DFT results

Compound, Symmetry, System, observed, Theory, Remark, Result
F6GeK2Mn, R-3, "two-up, one-down spin sequence", -, AM05, -, largest spin moment on one atom 4.530 μB; energy relative to the parallel start -4.019 meV per Mn atom
plutonium trichloride (PuCl3), P63/m, -, -, r2SCAN, -, largest spin moment on one atom 5.004 μB
Br6FeNaRb2, Fm-3m, -, -, HSE06, not the ground state, largest spin moment on one atom 4.035 μB
Ag3F7V, Cm, -, -, MS-PBEl, -, largest spin moment on one atom 1.070 μB
neptunyl fluoride (NpO2F2), R-3m, uniaxial [11-20] strain of +1%, -, HISS, -, largest spin moment on one atom 0.822 μB
Na3CrH6, C2/m, -, -, PBEsol, -, largest spin moment on one atom 2.642 μB; median energy of the optical transitions 5.996 eV
rhombohedral lanthanum ferrite, -, "[11-20] axis strained by +2%, remaining dimensions unchanged", "unstrained LaFeO3 (Pnma): ordered moment 4.65 μB (for Fe, 43 K, neutron powder diffraction)", HSE06, -, largest spin moment on one atom 4.071 μB
Co2O3Sr, Cmmm, strained +2.25% in shear between [001] and [010], -, r2SCAN, doubtful, largest spin moment on one atom 1.239 μB